Sr3Zn4Si2 [C2/m], +2.25% biaxial strain parallel to (001), zero out-of-plane strain by SevenNet-0 (machine-learned potential) → energy relative to the unstrained structure 7.076 meV per atom, average in-plane normal stress (+ tensile, − compressive) 1.911 GPa
WOBr2I2 [P-1], P-1 chemical order, 71% hetero-pairs by rev-vdW-DF2 (remark: doubtful: the gap is so narrow that the bands may be inverted) → electron effective mass 0.34 m_e
rhombohedral Al4C3 [R-3m], strained +3.6% in shear between [1-100] and [11-20] by PBEsol → computed bandgap energy 0.93 eV [measured: unstrained Al4C3 (R-3m): band gap 2.0 eV (approximate value)]
FePdSe4 [P-1] by PBEsol → density of states N(E) averaged over approximately EF ± 0.4 eV 0.637 states/eV per atom, E − E(P21/c ordering) 9.873 meV per atom
Ga4Al3Sb3As4 [Imm2] by r2SCAN → electron effective mass 0.08 m_e
TiSn2NbSe8 [P3m1], -1% equibiaxial strain in (0001) by HSE06+D3(BJ) → computed bandgap energy 0.00 eV
MgCdZn5O7 [R3m] by HSE06 → computed bandgap energy 1.96 eV
In3AuAl2Sb6 [Pmm2] by PET-MAD-S 1.6 (machine-learned potential) → lowest zone-center optical phonon frequency (negative if imaginary) 28.97 cm^-1
Mo2Re2S3Te5 [P3m1] by rVV10 → density of states N(E) averaged over approximately EF ± 0.4 eV 0.494 states/eV per atom, degree of spin polarisation around EF 4.56 %, largest local spin magnetic moment μ_spin 0.235 μB
geikielite (MgTiO3) [R-3], -1.5% uniaxial strain along [0001] by B3PW91 → computed bandgap energy 5.59 eV [measured: unstrained MgTiO3 (R-3): band gap 3.7 eV (298 K)]
Nb3Si2 [P4/mbm] by SCAN → density of states N(E) averaged over approximately EF ± 0.2 eV 0.622 states/eV per atom
SrCdGeSe4 [Ama2] by PBEsol → volume per atom 27.3 Å³/atom
C5H5NO [P41212] by rVV10 → volume per atom 9.0 Å³/atom [measured: volume 8.82 Å³/atom (295 K, diffraction)]
C7H9N [Fdd2] by MS1 → computed bandgap energy 4.49 eV
Y2Fe3RuGe4 [C222] by r2SCAN (remark: doubtful: it includes the strain energy of another functional's geometry) → ΔEf -0.44 eV per atom
ZrAgF6 [Fm-3m] by PBEsol → ΔEf -2.68 eV per atom
Ni7AlGe2 [I4/mmm], -0.75% equibiaxial strain in (001) by r2SCAN → lattice constant a 3.660 Å, lattice parameter c 18.23 Å, mass density 7.934 g/cc, mean NN distance 2.357 Å, shortest Al–X distance (X in the first shell) 2.479 Å, first-shell Al bond distance (max.) 2.588 Å
Ag8Sn [I4/mmm] by vdW-DF2 → computed bandgap energy 0.00 eV
HgCdTeSe [P4/mmm] by HSE06 → computed bandgap energy 0.00 eV
In2Se3S2 [Cm] by r2SCAN → volume per atom 26.5 Å³/atom
Sr2NiF6 [P-3m1] by HSE06 → largest local spin magnetic moment μ_spin 1.788 μB
TaRhCu2 [Pmmn], using the TaNiCu2 cell parameters by PBEsol → density of states N(E) averaged over approximately EF ± 0.2 eV 0.568 states/eV per atom
Ir3Ga [Fm-3m] by LDA (VWN) → magnetic moment 0.00 μB per atom
W5S6 [P-31c] by r2SCAN → mass density 10.97 g/cc, mean NN distance 2.403 Å, lattice constant a 5.554 Å, lattice parameter c 12.60 Å, average distance from the W site to its 6 nearest neighbors 2.450 Å
MgSn2S2Se [I4mm] by PET-OMAD-S (machine-learned potential) → volume per atom 23.1 Å³/atom
Ti5Cu6Al [Immm] by MACE-MPA-0 (machine-learned potential) → ΔEf -0.11 eV per atom
Rb4ZrTiP4 [I222] by PBEsol → volume per atom 32.2 Å³/atom
NaAuC2 [P4/mmm], +1% equibiaxial strain in (001) by PET-MAD-S 1.6 (machine-learned potential) → energy relative to the unstrained structure 0.714 meV per atom, average in-plane normal stress (+ tensile, − compressive) 0.636 GPa
Y2Ge2O7 [C2/c] by PBEsol → volume per atom 13.9 Å³/atom [measured: Y2Ge2O7 (P43212): volume 13.01 Å³/atom (295 K, diffraction)]
MgGeIn2O5 [P3m1] by rMGGAC → computed minimum direct band gap 1.705 eV
MgAg2SiTe4 [I-42m], -1.5% uniaxial strain parallel to [110] by r2SCAN → directional harmonic mean hole mass ⟨1/mh*⟩⁻¹ 0.288 m_e, energy relative to the unstrained structure 0.944 meV per atom, applied uniaxial stress (σ > 0 for tension) -0.635 GPa
Ta2Cr [I4/mmm] by PBEsol+DMFT → maximum dynamically screened moment of a d shell in the paramagnetic state 0.309 μB, largest instantaneous d-shell magnetic moment 1.871 μB, quasiparticle mass renormalisation 1.179